rhombohedral MgZn6Se7 (R3m, No. 160), neutral hydrogen at an interstitial site, 42 atoms per supercell by r2SCAN0 (remark: doubtful) → calculated largest eigenvalue gap in the neighborhood of the Fermi level 2.661 eV, total spin magnetic moment of the cell 0.000 μB, largest single-site spin moment (m_max) 0.069 μB
tetragonal CsZn4P2As (P4/mmm, No. 123), neutral phosphorus monovacancy, 32 atoms per supercell by MS0 (remark: doubtful) → calculated largest eigenvalue gap in the neighborhood of the Fermi level 0.325 eV
Ba3Ti2SnO9 (Cmm2), neutral Sn-on-Ti antisite, 30-atom cell by r2SCAN+D3(BJ)-ATM → calculated largest eigenvalue gap in the neighborhood of the Fermi level 3.226 eV, calculated electronic gap between occupied and empty levels 3.226 eV
rhombohedral CoGaB2O6 (R-3, No. 148) by HSE06 → calculated largest eigenvalue gap in the neighborhood of the Fermi level 4.277 eV, calculated electronic gap between occupied and empty levels 4.277 eV
tetragonal Ag2ZnSnS4 (I-42m, No. 121), oxygen-on-sulfur substitution, sublattice concentration 1/16 by HISS → calculated largest eigenvalue gap in the neighborhood of the Fermi level 1.659 eV, calculated electronic gap between occupied and empty levels 1.659 eV
zincblende HgS, zinc-on-mercury substitution, sublattice concentration 1/16 by HSE06 → calculated largest eigenvalue gap in the neighborhood of the Fermi level 0.520 eV, calculated electronic gap between occupied and empty levels 0.520 eV [experiment: HgS (F-43m): optical gap 0.54 eV (film, absorption edge from transmission and reflection)]
InNbO3, neutral indium monovacancy in a sheet, 30 atoms per supercell by r2SCAN → calculated largest eigenvalue gap in the neighborhood of the Fermi level 1.437 eV, calculated electronic gap between occupied and empty levels 1.176 eV
NaCuZrTe3 (Pnma) by HSE06 → calculated largest eigenvalue gap in the neighborhood of the Fermi level 0.608 eV, calculated electronic gap between occupied and empty levels 0.608 eV
monoclinic Cs2NH5 (Cm, No. 8), neutral hydrogen monovacancy (site 1 of 4), 32 atoms per supercell by RS-DDH → calculated largest eigenvalue gap in the neighborhood of the Fermi level 2.768 eV, calculated electronic gap between occupied and empty levels 2.098 eV, total spin magnetic moment of the cell 1 μB, largest single-site spin moment (m_max) 0.028 μB
tetragonal ZrSiO4 (I4_1/amd, No. 141), germanium-on-silicon substitution, sublattice concentration 1/6 by DD-RSH-CAM → calculated largest eigenvalue gap in the neighborhood of the Fermi level 8.139 eV, calculated electronic gap between occupied and empty levels 8.139 eV [experiment: undoped ZrSiO4 (I41/amd): band gap 7.1 eV (estimate from synchrotron-excited luminescence spectra)]
chalcopyrite ZnGeP2 (I-42d, No. 122) by HSEsol → calculated largest eigenvalue gap in the neighborhood of the Fermi level 1.806 eV, calculated electronic gap between occupied and empty levels 1.806 eV [experiment: band gap 2.2 eV (chalcopyrite, 0 K, direct)]
rhombohedral K2ScTlI6 (R3, No. 146), strontium-on-potassium substitution (site 1 of 2), sublattice concentration 1/8 by HSE06 → calculated largest eigenvalue gap in the neighborhood of the Fermi level 2.993 eV, total spin magnetic moment of the cell 1 μB, largest single-site spin moment (m_max) 0.273 μB